[LDA] GeS₂ (No. 72), (001) biaxial strain, ε = +1.2%: calculated band gap = 1.69 eV; vs expt.: unstrained GeS2 (amorphous): optical gap = 3.15 eV
[GGA-PBE] Fe₈Co₅Ni₃ (No. 10), (001) biaxial strain, ε = +0.8%: magnetic moment = 2.04 μB per atom
[rVV10] SbBN₂ (No. 12), (100) biaxial strain, ε = +2.4%: energy relative to the unstrained cell = 17.77 meV/atom, mean in-plane stress, positive in tension = 8.133 GPa
[PBE+D3(BJ)] Sn2S3Se (P3m1), +2% biaxial strain in the (0001) plane: lattice constant a = 3.780 Å, lattice constant c = 11.44 Å, density = 4.838 g/cm³, mean distance to the nearest neighbour = 2.630 Å, shortest distance from S to its first shell of neighbours = 2.610 Å, longest distance from S to its first shell of neighbours = 2.618 Å
[non-SCC DFTB (tight binding)] α-quartz SiO₂: energy relative to the P43212 structure = -1.77 meV/atom
[TASK] ZrCoSb (No. 216), using the ZrCoBi cell parameters: calculated smallest direct gap = 1.927 eV
[MACE-MPA-0 (machine-learned potential)] ordered Hf₀.₈Zr₀.₂N (No. 166) (remark: without LO-TO splitting): highest zone-center phonon = 460 cm⁻¹
[GGA-PBEsol] In₂Te₅ (No. 87): volume = 33.0 Å³ per atom; vs expt.: In2Te5 (C2/c): volume = 35.19 Å³/atom (diffraction)
[PBEsol+D3] rhombohedral perovskite CsGeI₃ (remark: doubtful: this method may have relaxed the cell to another structure than the given one): shear modulus (Hill average) = 14.49 GPa, Young's modulus (Hill average) = 36.26 GPa, elastic constant C11 = 43.97 GPa, elastic constant C12 = 13.74 GPa, elastic constant C13 = 16.77 GPa
[r²SCAN] IrNiGeSi (No. 26), +2.4% uniaxial strain parallel to [001]: density of states within about 0.2 eV of the Fermi level = 0.334 states/eV per atom, uniaxial stress, positive in tension = 4.621 GPa
[LDA] ordered W₀.₅Mo₀.₅S₂ (No. 187): calculated smallest direct gap = 1.553 eV; vs expt.: W0.5Mo0.5S2 (alloy, 2H, P63/mmc): smallest direct gap = 1.94 eV (80 K, reflectance spectroscopy)
[BLYP] zincblende CuBr, +1.6% strain along the [110] axis, no transverse cell relaxation: lowest optical phonon at the zone centre (negative if imaginary) = 99.21 cm⁻¹
[GGA-PBE] cubic Y₂O₃ (No. 206), P = 4 GPa: calculated smallest direct gap = 4.390 eV; vs expt.: Y2O3 (Ia-3) at ambient pressure: band gap = 5.6 eV (approximate value)
[SevenNet-0 (machine-learned potential)] YScInN3 (Imm2): shear modulus (Hill average) = 79.71 GPa, Young's modulus (Hill average) = 206.1 GPa, Poisson's ratio (Hill average) = 0.293, longitudinal speed of sound in a polycrystal = 6.673 km/s, transverse speed of sound in a polycrystal = 3.611 km/s, elastic Debye temperature = 508.2 K
[GGA-PBE] Rb2Pd3Te4 (Fddd): formation energy = -0.65 eV per atom
[PET-OMat-S (machine-learned potential)] CoPdAgIn (F-43m), at 4 GPa (remark: without LO-TO splitting): highest zone-center phonon = 178 cm⁻¹